Compound, Space group, System, Theory, Remark, Result, expt.
In2GaAl3P5N, "P31m, No. 157", -, DFT-PBE, -, ρ 3.740 g cm⁻³; mean distance to the closest neighbouring atom 2.246 angstrom; lattice parameter a 6.683 angstrom; c-axis length 6.303 angstrom; average nearest-neighbor distance around N (CN = 4) 2.009 angstrom; average nearest-neighbor distance around P (CN = 4) 2.454 angstrom, -
Pb5S2Se3, C2/m, "(110) surface, 8.2 Å film", r2SCAN+rVV10, doubtful: it includes the strain energy of another functional's geometry, surface energy 0.51 J/m², -
wurtzite CdTe, -, -, hybrid DFT (HSE06), -, "calculated direct gap Eg,dir 1.438 eV", "CdTe (P63mc): band gap 1.47 eV (film, UV-Vis absorption)"
Sc2TiSiO7, "Cm, No. 8", -, DFT (r2SCAN), -, ΔEf -3.50 eV atom⁻¹, -
C15 YIr2, "Fd-3m, No. 227", "neutral iridium on the yttrium site (IrY), supercell of 24 atoms", DFT-PBEsol, -, electronic DOS in a window of about ±0.4 eV centered on the Fermi energy 0.855 states/eV per atom, -
TaWMoSi6, "Fmm2, No. 42", "neutral missing silicon atom (VSi) (next to 1 Mo, 5 Si, 3 Ta and 1 W), relative to the pure elements, supercell of 27 atoms", WC, doubtful: it includes the strain energy of another functional's geometry, formation energy 3.21 eV, -
InGaAlAs3, "Cm, No. 8", "neutral indium on the aluminum site (InAl) (site 2 of 2), relative to the pure elements, supercell of 36 atoms", PET-OMat-S (machine-learned potential), -, formation energy 0.58 eV, -
HfGeSn4N8, "Pm, No. 6", -, SCAN, doubtful, hole effective mass (harmonic mean over directions) 1.637 m_e, -
GaSe, -, 2D sheet, PBE0@PBE, -, IP 6.67 eV, -
In2PAs, P3m1, "Si substituting for As (site 3 of 3), 8.33% Si", DFT (LDA), "doubtful: the moment doesn't fit the electron count, so bands are partly filled on this k-mesh", total spin magnetic moment of the cell 0.650 Bohr magnetons; maximum local spin moment 0.080 Bohr magnetons, -
WN, P63mc, "(10-10) surface, 10.0 Å film", DFT (LDA), -, electronic DOS in a window of about ±0.4 eV centered on the Fermi energy 0.590 states/eV per atom, -
TiCrCN, R3m, "neutral C vacancy, 28-atom cell, from the pure elements", DFT (r2SCAN), not the ground state; doubtful: it includes the strain energy of another functional's geometry, formation energy 0.91 eV, -